Computed values

* MoPdNi2Ge2 [P4mm]: SevenNet-l3i5 (machine-learned potential) formation energy per atom -0.3 eV atom⁻¹
* alpha-PbO2-type germanium dioxide, +5.4% shear strain between [001] and [010]: LAK total energy per atom referenced to zero strain 12.22 meV/atom, tangential stress 7.813 GPa
* Mg2HfZn3 [P4/mmm]: DFT-PBEsol (remark: without LO-TO splitting) highest-frequency Γ mode without LO–TO splitting 238 1/cm
* 2H delafossite copper aluminum oxide: hybrid DFT (HSE06) calculated minimum direct energy gap 3.979 eV
* monoclinic ordered In0.2Ga0.6Al0.2As0.4Sb0.6 [#8], at 1.5 GPa: hybrid DFT (HSE06) cell length a 13.99 Å, cell length b 4.229 Å, length of lattice vector c 10.40 Å, density 5.364 g cm⁻³, avg. NN distance r_NN 2.545 Å, minimum distance from In to its nearest neighbors 2.748 Å
* hexagonal Ba3BPO3 [#194]: PBEsol+D3(BJ) formation energy per atom -2.5 eV atom⁻¹
* FeB-type zirconium monosilicide: r²SCAN+rVV10 mean atomic volume 18 Å³/atom [experiment: volume = 17.41 Å³/atom (diffraction)]
* monoclinic Ta2VCo2Ni [#12]: hybrid DFT (HSE06) (remark: without LO-TO splitting) highest-frequency Γ mode without LO–TO splitting 361 1/cm
* tetragonal SrCd2Si2 [#139]: DFT-PBEsol c-axis resistivity–mean free path product 29.11 10⁻¹⁶ Ω m²
* cubic LiIn2AlCl6 [#225]: hybrid DFT (HSE06) calculated minimum direct energy gap 4.264 eV
* orthorhombic LaIr2B2 [#70]: DFT-PBEsol formation energy per atom -0.7 eV atom⁻¹
* rhombohedral Sr2AuO2F [#166]: PET-OMAD-S (machine-learned potential) second-order elastic constant C44 12.80 GPa, ν_VRH 0.407, speed of sound (longitudinal, polycrystalline) 3.366 km s⁻¹, polycrystalline transverse sound velocity 1.335 km s⁻¹, θ_D from elastic constants 169.3 K